Simulation summary

crystal & symmetry & case & theory & result & expt. \\
\hline
Nb2Ir2InSb & I-42d & - & DFT (r2SCAN) & principal EFG component Vzz at the Nb site 2.68 ×10²¹ V/m²; EFG asymmetry parameter η at the Nb site 0.93; Nb quadrupolar coupling magnitude 20.7 MHz; highest nuclear quadrupole resonance frequency of niobium 3.20 MHz; principal EFG component Vzz at the In site -0.67 ×10²¹ V/m²; EFG asymmetry parameter η at the In site 0.00 & - \\
Li8Bi2PdO10 & C2/m & - & r2SCAN shifted to the HSE06 gap & long-wavelength refractive index 2.09; electronic contribution to the dielectric constant 4.37; refractive index at 589 nm 2.19; optical anisotropy Δn in the long-wavelength limit 0.221; birefringence at 589 nm 0.273; energy at which direct absorption first reaches 1 per micrometre 3.06 eV & - \\
ordered Ba0.25Sr0.25Ca0.5Te & P2/m & - & r2SCAN+rVV10 & theoretical E_gap 1.85 eV & - \\
LaO9V3 & C2221 & - & r2SCAN + spin-orbit coupling & magnitude of the valence-band spin splitting 0.00 meV; SOC-induced conduction-band spin splitting 25 meV & - \\
Ca2Cu3Si & Cm & - & DFT (r2SCAN) & second-order elastic constant C46 9.2 GPa & - \\
BiScTe3 & R3m & - & r2SCAN+rVV10 & electron band mass 1.10 m0 & - \\
Pd2Sn3Y3 & Cmcm & - & DFT (r2SCAN) & electronic DOS at the Fermi energy 0.31 per eV per atom & - \\
CoLa & R-3m & - & r2SCAN+rVV10 & real dielectric function ε1(633 nm) 5.1; imaginary part of the dielectric constant at a wavelength of 633 nm 22 & - \\
Pd2CuAl3 & P-3m1 & - & DFT (r2SCAN) & plasma frequency ωp 6.86 eV; rms Fermi velocity ⟨v_F²⟩^(1/2) 11.0 ×10⁵ m/s; electrical resistivity times electron MFP 11.8 ×10⁻¹⁶ Ω m²; smallest principal plasma frequency 5.84 eV; largest principal value of ωp 7.31 eV; product of bulk resistivity and mean free path (ρ0λ) along the optimal axis 10.4 ×10⁻¹⁶ Ω m² & - \\
cuprorivaite (Egyptian blue) & - & - & r2SCAN+U & distance to the convex hull 7 meV atom⁻¹; density ρ 3.08 g/cm3 & density = 3.06 g/cm³ (cuprorivaite) \\
C11H8Br2 & P-1 & - & DFT (r2SCAN) & r2SCAN gap without SOC 2.54 eV & - \\
Ca2Cs3PaTe6 & C2/m & - & r2SCAN+rVV10 & atomic volume 40.0 Å³/atom & - \\
Ag2GaSbSe4 & I-4 & - & r2SCAN+rVV10 & energy spacing of the two uppermost valence bands 0.74 eV & - \\
ordered LaAuSn0.5Si0.5 & P3m1 & 119Sn Mössbauer spectroscopy & DFT (r2SCAN) & Sn isomer shift δ (vs. CaSnO3 or SnO2) 1.71 mm/s; nuclear quadrupole splitting of Sn 0.22 mm/s; principal EFG component Vzz at the Sn site -2.62 ×10²¹ V/m²; EFG asymmetry parameter η at the Sn site 0.00 & - \\
GeMgSc & P-62m & - & DFT (r2SCAN) & interband contribution to ε2 at 0.5 eV 41; interband contribution to ε2 at 0.75 eV 26; interband contribution to ε2 at 1 eV 18; interband contribution to ε2 at 1.25 eV 12; interband contribution to ε2 at 1.5 eV 12; interband contribution to ε2 at 2 eV 21 & - \\
F3Sn & C2/c & - & DFT (r2SCAN) & energy spacing of the two uppermost valence bands 0.00 eV & - \\
C11H15NO5 & P-1 & - & r2SCAN+rVV10 & principal EFG component Vzz at the N site -10.1 ×10²¹ V/m²; EFG asymmetry parameter η at the N site 0.08; N quadrupolar coupling magnitude 5.01 MHz; highest nuclear quadrupole resonance frequency of nitrogen 3.86 MHz & - \\
Bi2ClSe & R-3m & - & hybrid DFT (HSE06) & theoretical band gap with SOC 0.00 eV & - \\
YAgHg2F8 & I422 & - & DFT (r2SCAN) & principal EFG component Vzz at the Ag site 2.29 ×10²¹ V/m²; EFG asymmetry parameter η at the Ag site 0.00; principal EFG component Vzz at the Y site -0.88 ×10²¹ V/m²; EFG asymmetry parameter η at the Y site 0.00; principal EFG component Vzz at the F site 4.16 ×10²¹ V/m²; EFG asymmetry parameter η at the F site 0.55 & - \\
ordered MgHf0.5Zr0.5 & P4mm & - & DFT (r2SCAN) & reflectivity (450 nm) 62 %; reflectivity (550 nm) 63 %; reflectivity (633 nm) 63 %; reflectivity (650 nm) 63 % & - \\
Cs4YF7 & C2/m & - & DFT (r2SCAN) & distance to the convex hull 60 meV atom⁻¹; cohesive energy per atom 4.48 eV per atom; density ρ 4.06 g/cm3 & - \\
HfIn5Sc6 & Immm & - & DFT (r2SCAN) & formation energy -0.43 eV per atom & - \\
AcNpO6Tm & P-31c & - & DFT (r2SCAN) & site-projected moment m(Np), neglecting 4f moments 1.02 μ_B; site-projected moment m(O), neglecting 4f moments -0.04 μ_B & - \\
Br4Er4Os & C2/c & - & r2SCAN+rVV10 & hole effective mass along c 0.60 m0 & - \\
C6H8FeN4O3 & P-1 & - & r2SCAN+rVV10 & atomic volume 9.9 Å³/atom & volume = 10.95 Å³/atom (110 K, diffraction) \\
BaHISe & C2/m & - & r2SCAN+rVV10 & Bader partial charge averaged over Ba sites 1.51 e; Bader partial charge averaged over H sites -0.08 e; Bader partial charge averaged over Se sites -0.66 e; Bader partial charge averaged over I sites -0.78 e & - \\
EuMgO6Si2 & C2/c & - & DFT (r2SCAN) & formation energy -3.14 eV per atom & - \\
AlCo8Ta3 & P3m1 & - & DFT (r2SCAN) & principal EFG component Vzz at the Al site 0.11 ×10²¹ V/m²; EFG asymmetry parameter η at the Al site 0.00; Al quadrupolar coupling magnitude 0.376 MHz; highest nuclear quadrupole resonance frequency of aluminum 0.113 MHz & - \\
ferroelastic K1.5Na0.5SeO4 & - & - & hybrid DFT (HSE06) & theoretical minimum direct band gap 5.96 eV; theoretical band gap with SOC 5.96 eV & - \\
Cu2NbTi2Zn2 & C2/m & - & DFT (r2SCAN) & resistivity–mean free path product along the worst axis 37.4 ×10⁻¹⁶ Ω m² & - \\
Ge3Hf3Ti2 & P63/mcm & - & DFT (r2SCAN) & Hf 5d contribution to N(EF) in states per eV per Hf atom 0.43; Ti 3d contribution to N(EF) in states per eV per Ti atom 0.88; Ge 4s contribution to N(EF) in states per eV per Ge atom 0.004; Ge 4p contribution to N(EF) in states per eV per Ge atom 0.058 & - \\
NiO6RuYb2 & C2/m & - & r2SCAN+U & NN Ru–O separation 1.96 Å; NN Ni–O separation 2.01 Å; NN Yb–O separation 2.23 Å & - \\